Computed values

Task: estimate the r2SCAN+U result for V₂B₂O₅ [No. 2].
Answer: calculated min. direct gap 2.68 eV

Task: estimate the PBE result for cubic RbTaO₃.
Answer: calculated min. direct gap 2.54 eV

Q: What does HSE06 give for Rb₂Na₄O₃ [No. 164]?
A: The calculated min. direct gap is 2.40 eV.

Task: estimate the r2SCANh result for KAg(NO₃)₂ [No. 146].
Answer: calculated min. direct gap 3.93 eV, density 3.24 g/cm3 and formation energy with respect to competing phases 11 meV atom⁻¹
In experiments on KAg(NO3)2 (monoclinic), the density is 3.219 g/cm³.

Q: What does HSE06 give for Ag₃PS₄ [No. 31]?
A: The calculated min. direct gap is 2.25 eV.
Experiment gives it a band gap of 2.43 eV (powder, diffuse reflectance).

Q: What does HSE06 give for Li₅Ca₂Zr₃N₇ [No. 160]?
A: The calculated min. direct gap is 2.46 eV.

Q: What does PBE give for LiBeBrCl₂ [No. 36]?
A: The calculated min. direct gap is 5.73 eV.

Q: What does PBE give for NaLiWO₄ [No. 63]?
A: The calculated min. direct gap is 5.07 eV.

Q: What does HSE06 give for Cs₄AgF₅ [No. 79]?
A: The calculated min. direct gap is 4.78 eV.

Task: estimate the r2SCANh result for CuPdF₄ [No. 9].
Answer: calculated min. direct gap 2.39 eV and density 5.41 g/cm3

Task: estimate the HSE06 result for cinnabar-type HgSe [P3121].
Answer: calculated min. direct gap 1.62 eV
In experiments on HgSe (F-43m), the band gap is 0.0 eV (zero-gap material).

Q: What does PBE give for KScO₂ [No. 166]?
A: The calculated min. direct gap is 4.13 eV.

Task: estimate the HSE06+D3 result for 1T-GeS2 [P-3m1] (no spin).
Answer: calculated min. direct gap 2.11 eV and density 4.04 g/cm3
In experiments on GeS2 (orthorhombic, Fdd2), the density is 3.01 g/cm³.

Q: What does r2SCAN give for Cs₃Au₃Sb₂ [No. 166]?
A: The calculated min. direct gap is 1.58 eV.

Task: estimate the r2SCAN+U result for Ag2MnF4 [I4/mmm].
Answer: calculated min. direct gap 0.64 eV

Q: What does HSE06 give for GaTaO₄ [No. 18]?
A: The calculated min. direct gap is 4.59 eV.

Task: estimate the HSE06 result for Na₃Li₄Ca₄Bi₅ [No. 82].
Answer: calculated min. direct gap 1.54 eV

Task: estimate the HSE06 result for Li₃ScBi₂ [No. 122].
Answer: calculated min. direct gap 1.66 eV

Q: What does HSE06 give for Rb₂Pd₃S₄ [No. 70]?
A: The calculated min. direct gap is 2.40 eV.

Q: What does HSE06 give for RbKGe₂Cl₆ [No. 4]?
A: The calculated min. direct gap is 4.84 eV.

Q: What does HSE06 give for LiMgBO₃ [No. 2]?
A: The calculated min. direct gap is 6.88 eV, the density is 2.61 g/cm3 and the formation energy with respect to competing phases is -13 meV atom⁻¹.

Q: What does HSE06 give for CaCu₂F₈ [No. 97]?
A: The calculated min. direct gap is 4.00 eV.

Task: estimate the HSE06 result for Cu₂B₂SeS₃ [No. 5].
Answer: calculated min. direct gap 2.54 eV

Q: What does HSE06 give for Cs₂PtAs₂ [No. 62]?
A: The calculated min. direct gap is 1.93 eV.

Task: estimate the r2SCANh result for ZnHfTeO6 [R3].
Answer: calculated min. direct gap 4.68 eV, calculated band gap with SOC 4.64 eV, density 7.15 g/cm3 and formation energy with respect to competing phases 78 meV atom⁻¹

Task: estimate the r2SCAN result for LuCuS₂ [No. 156].
Answer: calculated min. direct gap 2.30 eV

Q: What does r2SCAN give for KAuF₂ [No. 141]?
A: The calculated min. direct gap is 3.12 eV.

Q: What does HSE06 give for Ba₃Er₄O₉ [No. 146] (remark: 4f levels left out)?
A: The calculated min. direct gap is 5.14 eV.

Q: What does HSE06 give for BaTiWO₆ [No. 182]?
A: The calculated min. direct gap is 4.79 eV.

Task: estimate the HSE06 result for Tl₂Hg₃Se₃S [No. 5].
Answer: calculated min. direct gap 2.12 eV

Task: estimate the HSE06 result for Tl₂SiTe₃ [No. 2].
Answer: calculated min. direct gap 1.38 eV

Q: What does r2SCAN+U+rVV10 give for Ca₂Mn₃O₈ [No. 12]?
A: The calculated min. direct gap is 2.16 eV.